Computed values

compound  symmetry  theory  result  observed
Ca4MgNi  F-43m  r2SCAN  magnetic moment per atom 0.00 μB per atom  -
PbMoO4  I41/amd  r2SCAN0  volume 16.9 Å³/atom  PbMoO4 (I41/a): volume = 14.90 Å³/atom (diffraction)
AlPSeS3  P-4  HSE06+D3  calculated bandgap 2.76 eV  -
NiPt3Si (0 1 2)  Pmma  r2SCAN  surface formation energy 1.72 J m⁻²  -